{"compound": "stishovite (SiO2)", "space_group": "P42/mnm", "method": "GGA-PBEsol", "softest optical mode frequency at q = 0 (negative if unstable) [1/cm]": 216.7, "mean clamped-ion dielectric constant": 3.466, "measured": "SiO2 (amorphous): electronic permittivity = 2.13 (293 K, square of refractive index)"}
{"compound": "Fe3Co3Ga2C", "space_group": "P4mm", "system": "under 6 GPa", "method": "GGA-PBE", "a-axis lattice constant [Å]": 3.710, "c-axis length [Å]": 7.086, "theoretical density [g/cc]": 8.443, "mean NN distance [Å]": 2.157, "minimum distance from Ga to its nearest neighbors [Å]": 2.549, "longest Ga bond length in the first coordination shell [Å]": 2.627}
{"compound": "BN", "space_group": "P-6m2", "method": "rSCAN", "remark": "doubtful: it includes the strain energy of another functional's geometry", "energy difference ΔE with respect to the P63/mmc phase [meV atom⁻¹]": -1.94}
{"compound": "Ag5CuSn2", "space_group": "Pm", "system": "-3.6% uniaxial strain parallel to [001]", "method": "GGA-PBE", "electronic DOS in a window of about ±0.2 eV centered on the Fermi energy [states/eV per atom]": 0.286, "strain energy E_s [meV atom⁻¹]": 6.482, "uniaxial stress σ (positive in tension) [GPa]": -3.273}
{"compound": "perovskite SrTaNO2", "system": "+1.5% biaxial strain parallel to (100)", "method": "r²SCAN", "hole conductivity effective mass (directional harmonic mean) [m_0]": 0.374, "strain energy E_s [meV atom⁻¹]": 7.811, "mean in-plane stress (negative in compression) [GPa]": 6.280}
{"compound": "Mn2Ir3Au3", "space_group": "P-4m2", "method": "GGA-PBEsol", "electronic DOS in a window of about ±0.2 eV centered on the Fermi energy [states/eV per atom]": 0.855, "spin polarization near E_F [%]": 41.83, "largest on-site spin moment [Bohr magnetons]": 3.774}
{"compound": "KBe2BO3F2", "space_group": "R-3c", "method": "GGA-PBEsol", "ε_s": 5.7}
{"compound": "normal spinel MgAl2O4", "system": "-1.5% biaxial strain parallel to (001)", "method": "GGA-PBE", "theoretical smallest direct gap [eV]": 5.495}
{"compound": "anatase TiO2", "space_group": "I41/amd", "system": "-3% biaxial strain in the (110) plane", "method": "PET-OMat-S (machine-learned potential)", "cell volume per atom [Å^3/atom]": 11.4, "measured": "unstrained TiO2 (I41/amd): volume = 12.01 Å³/atom (diffraction)"}
{"compound": "Cd4SeTe3", "space_group": "Pmm2", "method": "r2SCAN+D3(BJ)", "Hill-averaged shear modulus G_H [GPa]": 14.04, "isotropic Young's modulus in the Voigt–Reuss–Hill (VRH) scheme [GPa]": 38.18, "Poisson's ratio ν_H in the Hill approximation": 0.360, "longitudinal wave velocity of the polycrystalline aggregate [km s⁻¹]": 3.344, "speed of sound (shear waves, polycrystal) [km s⁻¹]": 1.564}
{"compound": "Sr2TiSnO6", "space_group": "I4/m", "system": "-1.5% biaxial strain parallel to (100)", "method": "optB88-vdW", "cell volume per atom [Å^3/atom]": 12.7}
{"compound": "BaPbOS", "space_group": "R3m", "method": "RPBE", "electron effective mass m* [m_0]": 0.30}
{"compound": "SnSi4C5", "space_group": "P3m1", "system": "+4.5% [11-20] uniaxial strain, lateral dimensions fixed", "method": "GGA-PBEsol", "hole conductivity effective mass (directional harmonic mean) [m_0]": 0.589, "strain energy E_s [meV atom⁻¹]": 27.89, "uniaxial stress σ (positive in tension) [GPa]": 16.75}
{"compound": "RbAuC2N2", "space_group": "R-3", "system": "+1.6% (0001) biaxial strain, out-of-plane dimension fixed", "method": "PET-OMat-S (machine-learned potential)", "strain energy E_s [meV atom⁻¹]": 0.734, "mean in-plane stress (negative in compression) [GPa]": 0.256}
{"compound": "Hg3ZnSSe3", "space_group": "R3m", "method": "GGA-PBE", "cell volume per atom [Å^3/atom]": 27.8}
{"compound": "IrPtCoAl3", "space_group": "P4mm", "method": "r²SCAN", "electronic DOS in a window of about ±0.2 eV centered on the Fermi energy [states/eV per atom]": 0.337}